* WSiC2 in P63mc, No. 186, uniaxial strain ε = -1.5% along [11-20]: GGA-PBE volume 11.7 Å3/atom
* AlCoFe2 in P4/mmm, No. 123, +1.5% [110]/[001] shear strain: GGA-PBEsol average nearest-neighbor distance 2.418 Å, d_min(Fe–first shell) 2.393 Å, longest Fe–X distance (X = first-shell neighbor) 2.927 Å
* ordered In0.5Ga0.5Te in R3m, No. 160: PBE+D3(BJ) (remark: doubtful: the gap is so narrow that the bands may be crossed or inverted) computed bandgap 0.09 eV
* Ca3BN3 in P4/mmm, No. 123, uniaxial strain ε = +0.75% along [100]: GGA-PBEsol (remark: doubtful) direction-averaged hole mass mh (harmonic mean) 0.609 m_0
* MoSi2-type CuHf2 in I4/mmm, No. 139: optB86b-vdW volume 18.4 Å3/atom; vs expt.: volume 18.64 Å³/atom (diffraction)
* WTa4C5 in R-3m, No. 166: GGA-PBEsol mean density of states in a window of roughly ±0.2 eV centred on EF 0.339 states/eV per atom
* ZrSi3O8 in R3m, No. 160: DFT-LDA ρ 2.136 g/cm³, average nearest-neighbor distance 1.634 Å, a 5.414 Å, lattice parameter c 27.88 Å, mean distance d_avg of the 4 nearest atoms from the Zr site 1.911 Å
* Ta4AsBr in P4mm, No. 99: GGA-PBE ρ 11.66 g/cm³, average nearest-neighbor distance 2.795 Å, a 3.381 Å, mean distance d_avg of the 5 nearest atoms from the As site 2.694 Å
* GaIn2Se4, nanosheet, -1.5% in-plane biaxial strain: PBE+D3(BJ) (remark: doubtful) work function 4.07 eV
* WC-type TaN, biaxial ε∥ = +0.5%, (0001) plane: GGA-PBEsol a 2.939 Å, lattice parameter c 2.865 Å, ρ 15.11 g/cm³, average nearest-neighbor distance 2.221 Å, d_min(N–first shell) 2.221 Å, longest N–X distance (X = first-shell neighbor) 2.221 Å; vs expt.: unstrained TaN (P-6m2): a = 2.938, c = 2.883 Å (diffraction); unstrained TaN (phase not stated): density 13800 kg/m³
* ordered LiTa0.5Nb0.5O3 in R-3, No. 148: DFT-LDA electron effective mass 0.60 m_0
* Al2CuCo in P4/mmm, No. 123: PET-OMat-S (machine-learned potential) min. optical phonon freq. at Γ (imag. as negative) 148.6 cm⁻¹
* SnFe2SrO6 in P4/mmm, No. 123: MACE-MPA-0 (machine-learned potential) Hill shear modulus 67.46 GPa, isotropic Young's modulus in the Voigt–Reuss–Hill (VRH) scheme 178.0 GPa, second-order elastic constant C11 230.4 GPa, second-order elastic constant C12 137.9 GPa, second-order elastic constant C13 123.0 GPa, second-order elastic constant C33 245.0 GPa
* WInO2 in R-3m, No. 166: GGA-PBE computed bandgap 0.00 eV
* ordered Hf0.25Zr0.25Ti0.5S2 in Pm, No. 6, -3.6% (001) biaxial strain, out-of-plane dimension fixed: GFN1-xTB (tight binding) (remark: doubtful: it relaxed to a cell whose proportions differ from the given one's by over 8%) direction-averaged hole mass mh (harmonic mean) 0.691 m_0, strain energy per atom 26.84 meV/atom, average of the two in-plane principal stresses (tension taken as positive) -6.973 GPa
* VTaO5 in C2/m, No. 12: GGA-PBE direction-averaged hole mass mh (harmonic mean) 1.117 m_0
* Ti2NbHf2C5 in Imm2, No. 44, biaxial ε∥ = +2%, (001) plane: r2SCAN meta-GGA volume 11.7 Å3/atom
* ordered MoS0.5SeTe0.5 in P21/m, No. 11, biaxial ε∥ = -1.2%, (001) plane: LAK direction-averaged hole mass mh (harmonic mean) 1.236 m_0
* Ti2HfBa3O9 in Pmm2, No. 25, biaxial ε∥ = +1.6%, (001) plane: PBE0 computed smallest direct gap 4.561 eV
* ordered TiGe0.5Si1.5 in C222, No. 21, uniaxial strain ε = -1.2% along [001]: MACE-MPA-0 (machine-learned potential) volume 14.4 Å3/atom
* Cd3SeTe2 in Imm2, No. 44, biaxial ε∥ = +0.75%, (010) plane: r2SCAN+rVV10 computed bandgap 0.99 eV
* In2GaAlO6 in Cm: GGA-PBEsol direction-averaged hole mass mh (harmonic mean) 2.646 m_0
* Zr2O3S in Pmm2, +2% biaxial strain in the (001) plane: HSE06@PBE computed smallest direct gap 3.233 eV
* MnCoNi6 in P4/mmm: GGA-PBEsol net spin moment 1.10 μB per atom
* bcc Fe in Im-3m: r2SCAN meta-GGA volume 11.8 Å3/atom; vs expt.: volume 11.70 Å³/atom (8 K, diffraction)
* Mo2HfN3 in C2/m, No. 12, ordered C2/m structure with 33% unlike-atom pairs: GGA-PBEsol volume 10.4 Å3/atom
* La2Si2O7 in P21/m, No. 11, biaxial ε∥ = +1.5%, (001) plane: r2SCAN meta-GGA min. optical phonon freq. at Γ (imag. as negative) 56.45 cm⁻¹, relative permittivity εr (electronic contribution, averaged over directions) 3.131, isotropically averaged refractive index n(λ → ∞) 1.769; vs expt.: unstrained La2Si2O7 (phase not stated): refractive index 1.762 (at 589 nm, greatest principal value)
* LaAg in Pm-3m: GGA-PBE mean density of states in a window of roughly ±0.2 eV centred on EF 1.113 states/eV per atom, average band velocity magnitude at EF 4.366 10⁵ m/s, Hill shear modulus 13.80 GPa, isotropic Young's modulus in the Voigt–Reuss–Hill (VRH) scheme 37.96 GPa, second-order elastic constant C11 59.87 GPa, second-order elastic constant C12 45.89 GPa; vs expt.: C11 60.3 GPa (270 K, elastic constant measurement), C12 43.2 GPa (270 K, elastic constant measurement)
* InYAg2S4 in I-4, No. 82: SevenNet-l3i5 (machine-learned potential) min. optical phonon freq. at Γ (imag. as negative) 34.63 cm⁻¹
* InBN2 in Pmma, No. 51: rev-vdW-DF2 electron effective mass 0.20 m_0
* PdCoMn2 in P4/mmm, No. 123: GGA-PBEsol net spin moment 2.24 μB per atom
* ordered Mg0.375Zn0.625O in Pm, No. 6, ordered Pm structure with 46% unlike-atom pairs: DFT-LDA E_f -2.20 eV per atom